Computed values

With DFT (PBE), we obtain for Mg14HfSn (Amm2) a density of states within about 0.4 eV of the Fermi level of 0.488 states/eV per atom.

With DFT (PBEsol), we obtain for ReNa2Cl6 (#225) (remark: doubtful) a mean electron effective mass of 1.19 m_e.

Experiment gives unstrained YSe (Fm-3m) a volume of 23.19 Å³/atom (diffraction). Calculations on rocksalt yttrium monoselenide (-2.4% biaxial strain in the (001) plane) with DFT (r2SCAN) yield a volume of 22.9 Å³/atom.

With DFT (PBE), we obtain for SiSn (C2/c) a volume of 27.4 Å³/atom.

Calculations on ZrV4N5 (Immm) with DFT (r2SCAN) yield a volume of 9.4 Å³/atom.

Calculations on AsP2 (#11) with PBE+D3(BJ) yield a mean distance from the As site to its 8 nearest neighbours of 2.799 Å.

With DFT (PBE), we obtain for Al3NSb2 (P3m1) (-1.2% biaxial strain in the (0001) plane) a calculated band gap of 0.00 eV.

With DFT (LDA), we obtain for BaSnN3 (Pm-3m) a volume of 14.7 Å³/atom.

Calculations on TiCuLi2NaSe4 (#111) with DFT (PBE) yield a calculated band gap of 1.57 eV.

With DFT (PBEsol), we obtain for Pt3Ni3Zr4Hf2Ge6 (#115) a mean electron effective mass of 0.60 m_e.

Calculations on TiSn3S8 (P-3m1) with PBE+D3(BJ) yield a density of 4.252 g/cm³, a mean distance to the nearest neighbour of 2.540 Å, a lattice constant a of 3.601 Å, a lattice constant c of 22.97 Å and a mean distance from the S site to its 3 nearest neighbours of 2.540 Å.

With PBE+D3(BJ), we obtain for cinnabar-type mercury selenide (+0.5% biaxial strain in the (0001) plane) an energy relative to the unstrained cell of 0.139 meV/atom and a mean in-plane stress, positive in tension of 0.197 GPa.